DFT (PBEsol) gives IrTiSi2 (Pmc21) a volume per atom of 13.9 A^3/atom.
DFT (PBEsol) gives AlNi (Pmmn) a volume per atom of 12.1 A^3/atom. When AlNi (Pm-3m) is measured, the volume is 11.96 Å³/atom (diffraction).
HSE12s gives Al3PdTi2 (R-3m) a DOS within ~0.2 eV of E_F of 0.330 states/eV per atom, a spin polarization near E_F of -19.34 % and a maximum spin magnetic moment on a single atom of 1.158 μ_B.
optB88-vdW predicts that AgCu (Pm-3m) has a volume per atom of 14.9 A^3/atom.
MACE-MPA-0 (machine-learned potential) predicts that ZrLaSbO6 (P312) has a c44 of 48.79 GPa, a Poisson's ratio (Voigt–Reuss–Hill average) of 0.313, an aggregate compressional wave velocity V_P of 5.833 km s⁻¹, an aggregate shear-wave velocity V_S of 3.043 km s⁻¹ and a Debye temperature from elastic constants of 411.8 K.
r2SCAN+D4 predicts that GaAlP2 (Pmm2) has a ΔH_f of -0.63 eV per atom.
DFT-LDA gives Ti3S2Se2Te2 (P3m1) a theoretical E_gap of 0.00 eV.
PET-OMAD-S (machine-learned potential) predicts that beta-TeO3 has a volume per atom of 12.2 A^3/atom. In experiments on TeO3 (R-3c), the volume is 11.27 Å³/atom (diffraction).
r2SCAN meta-GGA gives InZn5Rh4La2 (Cmmm) a mean interatomic distance between indium and its 8 nearest neighbouring atoms of 2.730 angstrom.
SevenNet-l3i5 (machine-learned potential) gives SrKP (F-43m) a min. optical phonon freq. at Γ (imag. as negative) of 119.3 cm^-1.
MACE-MPA-0 (machine-learned potential) gives HfGeTe (P4/nmm) a ΔH_f of -0.70 eV per atom.
rVV10 predicts that Sn2ZrSe6 (P-3m1) (cell parameters taken from ZrPt2Se6) has a min. optical phonon freq. at Γ (imag. as negative) of 35.06 cm^-1.
r2SCAN+rVV10 predicts that Ga2Bi2STe5 (R3m) has a ΔH_f of -0.24 eV per atom.
PET-OMat-S (machine-learned potential) predicts that InAgCa2 (P4/mmm) has a volume per atom of 27.4 A^3/atom.
WC gives Cu2ZrAs2 (P-3m1) a volume per atom of 16.8 A^3/atom.
optPBE-vdW predicts that TiHfMoSi6 (P2) has a volume per atom of 14.9 A^3/atom.
HISS gives PbAg2GeCl6 (R3) a c13 of 8.45 GPa, a c33 of 13.90 GPa, a c44 of 3.83 GPa, a Poisson's ratio (Voigt–Reuss–Hill average) of 0.363, an aggregate compressional wave velocity V_P of 2.089 km s⁻¹ and an aggregate shear-wave velocity V_S of 0.969 km s⁻¹.
DFT (PBEsol) predicts that AlPt2CdBa (I-4m2) (cell parameters taken from BaCdPt2In) (remark: doubtful: it relaxed to a cell whose proportions differ from the given one's by over 8%) has a min. optical phonon freq. at Γ (imag. as negative) of 57.28 cm^-1.
HSE06 hybrid DFT predicts that PdRh3Ca2 (R-3m) has a ΔH_f of -0.52 eV per atom.
DFT (PBEsol) gives YPt2Al (R-3m) an electron-phonon resistivity at 300 K of 13.2 micro-ohm cm.
r2SCAN meta-GGA gives NiCoNbSi2 (I-4m2) a magnetic moment of 0.22 μ_B/atom.
vdW-DF2 gives Al2Mg2Te4Se (P-3m1) a volume per atom of 31.4 A^3/atom.
RPA@r2SCAN gives SrTaNO2 (P4mm) a ΔH_f of -2.57 eV per atom.
DFT-LDA predicts that Ge3S4Se2 (C2/m) has a theoretical E_gap of 0.00 eV.